Task: estimate the PBE result for Ge1 O4 Pb1 Sr1 [P212121] (+2.25% equibiaxial strain in (010)) (remark: doubtful).
Answer: direction-averaged hole mass mh (harmonic mean) 2.157 m₀

Task: estimate the PBEsol result for Mo1 O12 Se3 [P4].
Answer: atomic volume 13.5 Å³/atom

Task: estimate the PET-OMat-S (machine-learned potential) result for SnGe7Si4 [Cm].
Answer: VRH shear modulus G 44.78 GPa and E_VRH 108.2 GPa

Task: estimate the PBE+U result for LiGdF4 [Cmcm].
Answer: unit-cell edge length a 10.61 Å, unit-cell parameter b 8.416 Å and unit-cell edge length c 7.087 Å

Task: estimate the PBEsol result for Ga2In3AlN6 [Amm2].
Answer: atomic volume 10.9 Å³/atom

Q: What does LDA give for Ag3Co3Sn2 [R3m] (spins ferromagnetic)?
A: The magnetic moment per atom is 0.29 Bohr magnetons per atom.

Q: What does SevenNet-l3i5 (machine-learned potential) give for Ag1 As1 Se2 [R-3m] (at 1 gigapascals)?
A: The atomic volume is 21.6 Å³/atom.
Experiment gives Ag1 As1 Se2 (R-3m) at ambient pressure a volume of 22.54 Å³/atom (diffraction).

Q: What does PBE give for C8 Pb1 Si7 [P3m1] (under uniaxial strain of -2% in the [0001] direction) (remark: doubtful: the gap is so narrow that the bands may be crossed or inverted)?
A: The calculated min. direct gap is 1.173 eV.

Task: estimate the PBEsol result for rutile SnO2 [P42/mnm].
Answer: formation energy from the elements -1.77 eV atom⁻¹
In the lab, SnO2 (P42/mnm) shows a formation enthalpy of -581 kJ/mol (cassiterite, 298 K).

Q: What does rigid-ion Morse (force field) give for Ca1 O4 Sr1 Ti1 [I4mm] (-2% equibiaxial strain in (001))?
A: The total energy per atom referenced to zero strain is 7.383 meV/atom and the average in-plane stress (σxx + σyy)/2 (tensile > 0) is -4.691 GPa.

Q: What does r2SCAN give for hexagonal-diamond Ge [P63/mmc] (+3% shear strain between [1-100] and [0001]) (remark: doubtful: so small a gap may close between the k-points)?
A: The calculated energy band gap is 0.05 eV.

Task: estimate the PBE result for Br1 Co2 P1 [P-6m2] (-1% equibiaxial strain in (0001)).
Answer: εzz (z normal to the (0001) plane) 0.722 %

Task: estimate the PET-OMat-S (machine-learned potential) result for calcite-type InBO3 [R-3c].
Answer: VRH shear modulus G 69.94 GPa, E_VRH 181.4 GPa, C11 298.7 GPa, C12 121.9 GPa, C13 95.48 GPa and C33 175.7 GPa

Q: What does PBE give for Ta2NbAsO10 [Pm] (at 10 GPa)?
A: The unit-cell edge length a is 3.835 Å, the unit-cell parameter b is 3.729 Å, the unit-cell edge length c is 12.63 Å, the volumetric mass density is 6.338 g cm⁻³, the mean nearest-neighbour distance is 1.842 Å and the shortest Nb–neighbor distance in the first coordination shell is 1.806 Å.

Task: estimate the r2SCAN result for Pd1 Se1 [P42/m] (remark: doubtful).
Answer: density of states within about 0.4 eV of the Fermi energy 0.162 states/eV per atom

Q: What does PBEsol give for Al1 Ga2 Sb3 [Imm2]?
A: The VRH shear modulus G is 30.83 GPa and the E_VRH is 77.42 GPa.

Task: estimate the LDA result for Ga1 N2 Y1 [P3m1] (remark: doubtful).
Answer: direction-averaged hole mass mh (harmonic mean) 1.660 m₀

Task: estimate the GW (G0W0 from PBE) result for C1 Si1 [P3m1].
Answer: calculated energy band gap 2.59 eV
When C1 Si1 (6H, P63mc) is measured, the band gap is 3.0 eV (UV-Vis-NIR transmission).

Task: estimate the PBEsol result for Ga2 Zr3 [P4/mbm] (+0.75% equibiaxial strain in (001)).
Answer: atomic volume 19.4 Å³/atom
When unstrained Ga2 Zr3 (P4/mbm) is measured, the volume is 19.94 Å³/atom (diffraction).

Task: estimate the PBEsol result for CoNiCu2 [Imm2].
Answer: magnetic moment per atom 0.50 Bohr magnetons per atom

Task: estimate the PBEsol result for Mo1 N2 V1 [R-3m].
Answer: volumetric mass density 7.909 g cm⁻³, mean nearest-neighbour distance 2.069 Å, unit-cell edge length a 2.914 Å, unit-cell edge length c 14.99 Å and average distance from the V site to its 6 nearest neighbors 2.041 Å

Task: estimate the PBEsol result for arsenopyrite-type RuAsS.
Answer: atomic volume 15.9 Å³/atom

Q: What does PBEsol give for Cd1 Mg1 Te2 [P3m1]?
A: The atomic volume is 34.2 Å³/atom.

Q: What does SCAN give for As3 Ga1 In2 [P3m1] (P3m1 ordered phase, 33% dissimilar pairs) (remark: doubtful: it includes the strain energy of another functional's geometry)?
A: The formation energy from the elements is -0.30 eV atom⁻¹.

Q: What does LDA give for Co1 Ni3 Pt4 [P4mm]?
A: The density of states within about 0.2 eV of the Fermi energy is 1.470 states/eV per atom, the spin polarisation in the vicinity of the Fermi level is -43.92 % and the maximum local spin moment is 1.743 μB.

Q: What does PET-OMAD-S (machine-learned potential) give for Al1 Ga1 Hg1 Te4 [I-4]?
A: The formation energy from the elements is -0.29 eV atom⁻¹.

Task: estimate the LDA result for Al1 B2 Ga1 N4 [Cm] (remark: doubtful: it includes the strain energy of another functional's geometry).
Answer: formation energy from the elements -1.11 eV atom⁻¹

Task: estimate the LDA result for S1 Se1 Sn2 [R-3m] (at the lattice parameters of Pb2SSe) (remark: without LO-TO splitting).
Answer: top zone-centre optical mode 169 1/cm

Q: What does r2SCAN give for H4 Na1 Rb3 [Pmmm] (Pmm2 atomic arrangement)?
A: The unit-cell edge length a is 3.985 Å, the unit-cell parameter b is 5.814 Å, the unit-cell edge length c is 8.225 Å, the volumetric mass density is 2.470 g cm⁻³ and the mean nearest-neighbour distance is 2.771 Å.

Task: estimate the GW (G0W0 from PBE) result for B2 RbCl (+2% equibiaxial strain in (111)).
Answer: calculated min. direct gap 7.530 eV
In experiments on unstrained RbCl (rock salt, Fm-3m), the band gap is 8.5 eV (mostly low-temperature values).

Task: estimate the SevenNet-0 (machine-learned potential) result for Cu1 Ni1 Sn1 [P3m1].
Answer: formation energy from the elements 0.10 eV atom⁻¹

Task: estimate the PBE0 result for Cu2 S4 W1 [P-42m] (+1.5% equibiaxial strain in (001)).
Answer: calculated energy band gap 2.85 eV
In experiments on Cu2 S4 W1 (I-42m), the optical gap is 2.1 eV (roughly, at an unstated temperature, by diffuse reflectance, on a powder).